Calculated properties

Task: estimate the PET-OMAD-S (machine-learned potential) result for PdSi$_3$Ti$_2$V$_2$ (Pmmm) (remark: doubtful: it relaxed to a cell whose proportions differ from the given one's by over 8%).
Answer: volume per atom 13.5 A^3/atom

Task: estimate the PBEsol result for InSSeTa (Pmm2) ((3,3) superlattice).
Answer: volume per atom 21.8 A^3/atom

Q: What does PBE give for FGe$_2$Y$_3$ (P-4m2)?
A: The volume per atom is 24.1 A^3/atom.

Task: estimate the SevenNet-0 (machine-learned potential) result for rutile vanadium dioxide (P4$_2$/mnm).
Answer: volume per atom 10.4 A^3/atom
When it is measured, the volume is 9.77 Å³/atom (diffraction).

Task: estimate the GFN1-xTB (tight binding) result for WSeS (P-6m2) (4 + 4 superlattice).
Answer: volume per atom 17.9 A^3/atom

Task: estimate the PET-OMAD-S (machine-learned potential) result for MoO$_6$W (P2$_1$/m) ((2,2) superlattice).
Answer: volume per atom 13.9 A^3/atom

Task: estimate the r2SCAN result for AlLaLuO$_6$Y (R3) ((2,2) superlattice).
Answer: volume per atom 13.3 A^3/atom

Q: What does PET-OMat-S (machine-learned potential) give for B$_2$CoFe (Amm2)?
A: The volume per atom is 7.9 A^3/atom.